Calculated properties

compound & space group & case & method & remark & result & observed \\
\hline
(110) YZr₂Ga surface & #63 & 8.3 Å thick film & DFT-LDA & - & density of states within about 0.2 eV of the Fermi level 1.174 states/eV per atom & - \\
Nb3Au2 & I4/mmm & - & r2SCAN meta-GGA & - & volume 17.7 Å³/atom & volume = 17.34 Å³/atom (diffraction) \\
(100) Cd₂Hg₂ZnSe₅ surface & #119 & 4.2 Å thick film & DFT (PBEsol) & - & electron affinity 4.02 eV & - \\
(112̄0) CsPbTlBr₆ surface & #149 & 15.1 Å thick film & DFT (PBEsol) & - & calculated smallest direct gap 1.473 eV & - \\
Y₂ScGaN₄ & #12 & neutral hydrogen interstitial defect, 32-atom simulation cell & HSE06 hybrid DFT & - & calculated widest gap near the Fermi level 1.671 eV; calculated gap between filled and empty levels 0.000 eV & - \\
(100) Hf₂PdGe₂ surface & #127 & 13.1 Å thick film & HSE12 & - & density of states within about 0.2 eV of the Fermi level 0.334 states/eV per atom & - \\
(101) Ta₈Mo surface & #139 & 12.3 Å thick film & r2SCAN meta-GGA & doubtful & density of states within about 0.2 eV of the Fermi level 0.992 states/eV per atom & - \\
Ru₈PtRh₃ & #5 & two solute atoms far from each other & TM & - & density of states within about 0.4 eV of the Fermi level 1.042 states/eV per atom & - \\
Y₂Co₂Zn & #71 & platinum-for-cobalt substitution, substitution level 1/12 & DFT (PBEsol) & doubtful: it relaxed to a cell whose proportions differ from the given one's by over 8% & substitution energy -1.86 eV & - \\
24R-SiC & R3m & Re substituting for Si (site 6 of 8), 12.5% Re & DFT (PBEsol) & doubtful: the moment doesn't fit the electron count, so bands are partly filled on this k-mesh & net spin moment of the cell 0.506 μB; largest spin moment on one atom 0.195 μB & - \\
PbMn2Br6 & C2/m & sheet, 1 layer & r2SCAN+rVV10 & doubtful: the k-points may have missed a band edge, or a crossing of bands & mean electron mass 1.49 m_e & - \\
Zr4NiCu & P4/mcc & neutral Zr vacancy, 24-atom cell, from the pure elements & HSE06 hybrid DFT & doubtful: it includes the strain energy of another functional's geometry & defect formation energy 2.20 eV & - \\
Cu2GeTe3 & Cc & Pb substituting for Ge, 1 in 6 & HSE06 hybrid DFT & - & density of states within about 0.4 eV of the Fermi level 0.076 states/eV per atom & - \\
CuAsO4 & I41md & (110) surface, 4.5 Å film & HSE06 hybrid DFT & - & electron affinity 7.12 eV & - \\
MoCoGe4 & Pmc21 & (010) surface, 16.1 Å film & HSE06 hybrid DFT & - & density of states within about 0.2 eV of the Fermi level 0.456 states/eV per atom & - \\
Hf₄FeGa & #124 & lead-for-gallium substitution, substitution level 1/4 & TASK & - & density of states within about 0.4 eV of the Fermi level 0.813 states/eV per atom & - \\
(101) Sr₅AgZn₄ surface & #123 & 3.7 Å thick film & DFT (PBEsol) & - & surface energy 0.73 J/m2 & - \\
Mg3ZnIn2 & P4/mmm & (110) surface, 4.4 Å film & WC & - & density of states within about 0.2 eV of the Fermi level 0.532 states/eV per atom & - \\
CsAlSe₂ & #40 & lead-for-aluminum substitution, substitution level 1/8 & r2SCAN meta-GGA & - & lattice constant a 6.261 Å; lattice constant b 13.35 Å; lattice constant c 7.572 Å; mean distance from the doped site to its 4 nearest neighbours 2.781 Å; change in volume per atom 1.809 % & - \\
Sc₁₁Ti₂Cu₁₃O₂₆ & #2 & dopants close together & DFT (PBEsol) & doubtful: the cells may differ in a second way, such as a distortion that only some of them made, so their differences needn't come from the stated change & interaction energy of the pair (negative for attraction) -0.144 eV & - \\
(010) IrPdSi₂ surface & #11 & 5.3 Å thick film & HSE06 hybrid DFT & - & calculated band gap 0.00 eV & - \\
Sn7Ge7Si2 & P3m1 & - & r2SCAN+rVV10 & - & calculated gap between filled and empty levels 0.000 eV & - \\
FrSnAs & #186 & - & DFT (PBEsol) & without LO-TO splitting & top optical phonon 201 cm-1 & - \\
CaNiF₆ & #148 & oxygen-for-fluorine substitution, substitution level 1/24 & r2SCAN+rVV10 & - & substitution energy 3.02 eV & - \\